Measurements on unstrained AlNi (Pm-3m) find a volume of 11.96 Å³/atom (diffraction).
Task: estimate the DFT (PBEsol) result for B2 AlNi (space group Pm-3m) (ε_biax = +1.5% in the (111) plane).
Answer: volume 12.0 Å³/atom